compound	symmetry	system	lab value	functional	remark	formation energy [eV atom⁻¹]
CsInO2	P63/mmc	-	-	PBEsol	-	-1.54
yttrium sulfide	Pbcn, no. 60	-	Y2S3 (P21/m): formation enthalpy = -1180 kJ/mol (298 K)	MACE-MPA-0 (machine-learned potential)	-	-2.05
Cs3CuO	P6_3/mmc, no. 194	-	-	r2SCAN	-	-0.51
YCI	C2/m, no. 12	atomically thin sheet, thickness 1 layer	-	LDA	-	-1.10
Nb2CN	R-3m, no. 166	-	-	PET-OMAD-S (machine-learned potential)	-	-0.97
InGa2B2P5	I-4m2, no. 119	-	-	LAK	doubtful: it includes the strain energy of another functional's geometry	-0.19
RhIrO4	Pmn2_1, no. 31	-	-	MACE-MPA-0 (machine-learned potential)	-	-0.95
hexagonal gadolinium chloride	-	-	formation enthalpy = -1008 kJ/mol, or -2.6118 eV/atom (298 K)	MACE-MPA-0 (machine-learned potential)	-	-2.40
Nb3C2N	P6_322, no. 182	-	-	PBEsol	-	-0.82
alpha-silicon nitride	P31c, no. 159	-	formation enthalpy = -828.7 kJ/mol (powder, 298.15 K, fluorine combustion calorimetry)	PBE+D3(BJ)	doubtful: it includes the strain energy of another functional's geometry	-1.21
germanium diselenide	Fdd2, no. 43	-	GeSe2 (phase not stated): formation enthalpy = -93.2 kJ/mol (single crystal, 298.15 K, mean of two discrepant calorimetric methods, uncertainty 12 kJ/mol, fluorine combustion)	optB88-vdW	doubtful: it includes the strain energy of another functional's geometry	-0.17
Sr2TiRuO6	I4/m, no. 87	-	-	MACE-MPA-0 (machine-learned potential)	-	-2.62
BiIn2SbTe6	Cm, no. 8	atomically thin sheet, thickness 1 layer	-	PBE+D3(BJ)	-	-0.12
CaCo2S4	Fd-3m	-	-	PET-OMat-S (machine-learned potential)	-	-0.69
ordered Sn0.25Ge0.25Si0.5O2	Pm, no. 6	-	-	SevenNet-l3i5+D3(BJ) (machine-learned potential)	-	-2.14
CuAgBr2	R3m, no. 160	-	-	PBE+D3(BJ)	doubtful: it includes the strain energy of another functional's geometry	-0.33
RhCo	P-6m2	-	-	PBE	-	0.05
GeBi2Te4	R3m	sheet, 1 layer	-	rVV10	-	-0.11
ordered K2Sn0.25Si0.75O3	Pm, no. 6	-	-	LDA	-	-2.41
CuZr2	C2/m, no. 12	-	CuZr2 (I4/mmm): formation enthalpy = -32.85 kJ/mol (high-temperature calorimetry)	SevenNet-l3i5 (machine-learned potential)	doubtful: it relaxed to a cell whose proportions differ from the given one's by over 8%	-0.09
ordered TiNiSn0.5Si0.5	Pmn2_1, no. 31	-	-	PET-OMat-S (machine-learned potential)	-	-0.56
inverse perovskite Ca3PbO	-	-	-	PW91	doubtful: it includes the strain energy of another functional's geometry	-1.60
BiSbMnFeO6	R3	-	-	LDA	doubtful: it includes the strain energy of another functional's geometry	-1.49
HfPtSe3Te	Pm, no. 6	-	-	r²SCAN+D3(BJ)	-	-0.85